Calculations on beta-indium monoselenide with DFT-LDA yield a calculated maximum gap around the Fermi energy of 0.218 eV and a calculated HOMO-LUMO energy gap ΔEHL of 0.218 eV. In the lab, InSe (P63/mmc) shows a band gap of 1.34 eV (single crystal, 17 K, optical absorption edge).

With AM05, we obtain for a Cu dopant on a Si site in cubic indium disilicate (space group Fd-3m, cubic) (1 of 8 replaced) a calculated maximum gap around the Fermi energy of 1.030 eV and a calculated HOMO-LUMO energy gap ΔEHL of 0.086 eV.

With DFT-LDA, we obtain for cubic MgCd3Te4 (space group P-43m, cubic) a calculated maximum gap around the Fermi energy of 0.836 eV and a calculated HOMO-LUMO energy gap ΔEHL of 0.836 eV.

Calculations on a neutral La vacancy in La3MoO6 (space group R-3) (40-atom cell) with HSE (remark: not the ground state) yield a calculated maximum gap around the Fermi energy of 1.745 eV, a calculated HOMO-LUMO energy gap ΔEHL of 1.745 eV, a net μ_spin per cell of 9 Bohr magnetons and a largest local spin magnetic moment μ_spin of 1.799 Bohr magnetons.